Computed values

Mg7In [Fm-3m] was studied in PET-MAD-S 1.6 (machine-learned potential), where its V/N equals 22.7 Å3/atom. cadmium selenide (CdSe) [P3_121] was studied in PET-MAD-S 1.6 (machine-learned potential), where its V/N equals 25.5 Å3/atom. Experiment gives CdSe (P63mc) a volume of 28.05 Å³/atom (diffraction). the Ag-Au-Cu compound AgAu2Cu2 [C2/m] was studied in r2SCAN, where its V/N equals 15.2 Å3/atom. Within WC, Mg2Cd2STe3 [Cm] is found to have a V/N of 30.9 Å3/atom.